{"formula": "CdHgS2", "sg": "P4/mmm, no. 123", "xc": "LAK", "volume [Å³ per atom]": 22}
{"formula": "TaMo", "sg": "Pm-3m", "xc": "PET-OMat-S (machine-learned potential)", "formation energy [eV per atom]": -0.2}
{"formula": "CdZnSe2", "sg": "P3m1, no. 156", "case": "+1% biaxial strain parallel to (0001)", "lab value": "unstrained CdZnSe2 (alloy, F-43m): band gap = 2.1 eV (experimental value quoted from Adachi's 2009 compilation)", "xc": "DFT (PBE)", "computed band gap [eV]": 0.7}
{"formula": "Sr2MgB2O6", "sg": "C2/m, no. 12", "lab value": "optical gap = 7.21 eV (single crystal, UV cut-off edge in transmission)", "xc": "HSE06 hybrid DFT", "computed smallest direct gap [eV]": 6.322}
{"formula": "CaCdSn6S8", "sg": "P-42m, no. 111", "xc": "rSCAN", "mean electron effective mass [electron masses]": 0.51}
{"formula": "FeCoPtNi", "sg": "Pm", "xc": "PET-OMat-S (machine-learned potential)", "volume [Å³ per atom]": 12}
{"formula": "Ba2HfPbO6", "sg": "P4/mmm, no. 123", "xc": "DFT-LDA", "density [g/cm³]": 8.638, "mean distance to the nearest neighbour [Å]": 2.238, "lattice constant a [Å]": 4.177, "lattice constant c [Å]": 8.332, "mean distance from the Ba site to its 5 nearest neighbours [Å]": 2.937}
{"formula": "Ge7SeTe6", "sg": "R3, no. 146", "case": "-2.4% biaxial strain parallel to (0001)", "xc": "r2SCAN meta-GGA", "volume [Å³ per atom]": 27}
{"formula": "ThTc2Si2", "sg": "I4/mmm, no. 139", "case": "+1.6% biaxial strain parallel to (001)", "xc": "r²SCAN+SOC", "computed band gap [eV]": 0.0}
{"formula": "TiTaN2", "sg": "P-6m2, no. 187", "case": "2 GPa", "xc": "DFT (PBE)", "density of states within about 0.2 eV of the Fermi level [states/eV per atom]": 0.436, "mean Fermi velocity [10⁵ m/s]": 3.866}
{"formula": "Hf2Pd3AlCl2", "sg": "I-4m2, no. 119", "xc": "PBE+D3(BJ)", "density of states within about 0.2 eV of the Fermi level [states/eV per atom]": 0.443}
{"formula": "LiSb2", "sg": "Cmcm, no. 63", "case": "+1.5% biaxial strain parallel to (100)", "xc": "PET-OMat-S (machine-learned potential)", "volume [Å³ per atom]": 25}